orthorhombic Co3CuTi4 (Pmmm), [100]–[010] shear strain: +3% | MVS | net spin moment 0.21 μ_B/atom
cubic Ag2CaIn (Fm-3m) | r²SCAN-L | DOS within ~0.2 eV of E_F 0.437 states/eV per atom | Fermi-surface average of v_F 7.985 10⁵ m/s
tetragonal Al2InN4Sc (P-4m2), +1.2% isotropic strain within the (100) plane | HSE06 | calculated E_gap 2.90 eV
3C-SiC (F-43m), +1% biaxial strain in the (110) plane | PBEsol | calculated E_g (direct) 4.306 eV [experiment: unstrained SiC (3C, F-43m): smallest direct gap 6.0 eV (298 K)]
rhombohedral GaInN2 (R3m), +2% isotropic strain within the (0001) plane | r²SCAN0 | calculated E_gap 2.08 eV [experiment: In0.5Ga0.5N (alloy, wurtzite, P63mc): band gap 1.75 eV (film, 295 K, optical absorption)]
alpha-silver gallium oxide | r²SCAN+D4 | mean atomic volume 11.9 Å³/atom [experiment: AgGaO2 (Pna21): volume 13.59 Å³/atom (293 K, diffraction)]
hexagonal CsDyS2 (P6_3/mmc) | PET-OMat-S (machine-learned potential) (remark: without LO-TO splitting) | top zone-centre optical mode 273 cm-1
orthorhombic CuMg4Sc4Zn (Cmmm) | HSE06 | E_form -0.15 eV per atom
tetragonal Al2GaMn (I4/mmm) | r²SCAN | lowest optical phonon frequency at Γ (imaginary shown as negative) 171.5 cm-1
hexagonal ZnTe (zinc telluride) (P6_3mc) | HSE06 | calculated E_gap 2.24 eV [experiment: ZnTe (F-43m): band gap 2.26 eV (bulk)]
In3Te4 (R-3m), +1.5% uniaxial strain along [1-100] | r²SCAN+D3(BJ)-ATM+SOC | DOS within ~0.2 eV of E_F 0.206 states/eV per atom
rhombohedral AlGa2N5Tl2 (R3m) | HSE06 | mean atomic volume 13.3 Å³/atom
CaMgAgLa (F-43m) | WC | DOS within ~0.2 eV of E_F 0.764 states/eV per atom | Fermi-surface average of v_F 3.502 10⁵ m/s
rhombohedral Sn2Se3 (tin sesquiselenide) (R-3m) | LDA | DOS within ~0.2 eV of E_F 0.431 states/eV per atom | Voigt–Reuss–Hill shear modulus 16.02 GPa | Hill-averaged Young's modulus 42.99 GPa | C11 90.21 GPa | C12 35.62 GPa | C13 31.45 GPa
cubic IrMoV2 (Fm-3m) | vdW-DF2 | mean atomic volume 15.0 Å³/atom
VCu (Pmma) | vdW-DF | calculated E_gap 0.00 eV
orthorhombic InSbO4 (indium antimonate) (Cmcm) | HSE06 (remark: without LO-TO splitting) | top zone-centre optical mode 824 cm-1
monoclinic CdCu2SSnTe3 (Cm) | PBEsol | polycrystalline shear wave velocity 1.868 km s⁻¹ | Debye temperature from elastic constants 208.0 K
trigonal Ga3SbTe2 (P-3m1) | LDA | E_form -0.14 eV per atom
Ag3Si (Pmm2) | PBEsol | mass per unit volume 9.035 g/cm3 | average distance from each atom to its closest neighbor 2.770 Å | lattice parameter along the a axis 2.866 Å | length of lattice vector b 4.515 Å | length of lattice vector c 4.996 Å | mean Ag-site bond distance (CN = 12) 2.841 Å
tetragonal AsCaPd2Si (I4mm) | PBEsol | C33 178.6 GPa | C44 44.94 GPa | intraband plasma frequency ω_p (isotropic average) 4.482 eV | in-plane Drude plasma frequency 3.852 eV | Drude ħω_p (c-axis component) 5.532 eV | orientation-averaged ρλ product 13.92 10⁻¹⁶ Ω m²
rhombohedral BiCaClMg (R-3m) | DD-r²SCANH+SOC | calculated E_gap 1.80 eV
trigonal AsHKNa (P3m1) | r²SCAN | E_form -0.44 eV per atom
rock-salt SrO (Fm-3m), +1% uniaxial strain along [110] | LDA | mean atomic volume 16.5 Å³/atom [experiment: unstrained SrO (Fm-3m): volume 14.99 Å³/atom (diffraction)]
tetragonal CaMg2Pt2 (I4/mmm), lattice fixed to that of CaMg2Au2 | HSE06 | calculated E_gap 0.00 eV
FeGa2Si (P63/mmc), -3.6% biaxial strain in the (0001) plane | PBEsol (remark: without LO-TO splitting) | top zone-centre optical mode 454 cm-1
tetragonal CuAlCl4 (cuprous aluminum tetrachloride) (I-4) | HSE06 | calculated E_gap 4.63 eV [experiment: CuAlCl4 (P-42c): optical gap 4.3 eV (powder, diffuse reflectance edge)]
PdPbF6 (R-3), -2% biaxial strain in the (0001) plane | MS2 | calculated E_gap 2.19 eV
tetragonal B4CO4 (I-4) | LDA | orientationally averaged effective hole mass (harmonic average) 1.829 m_0
orthorhombic Ba3SSe2 (Immm), lattice fixed to that of Sr3SSe2 | PBEsol | calculated E_g (direct) 1.452 eV
monoclinic Ba2Cu3O6Sr (C2/m) | LDA (remark: doubtful: it includes the strain energy of another functional's geometry) | E_form -1.97 eV per atom
tetragonal AgMgNaS4Sn (I-4) | r²SCAN | lowest optical phonon frequency at Γ (imaginary shown as negative) 50.28 cm-1 | mean clamped-ion dielectric constant 4.700 | n_avg (long-wavelength limit, mean over directions) 2.168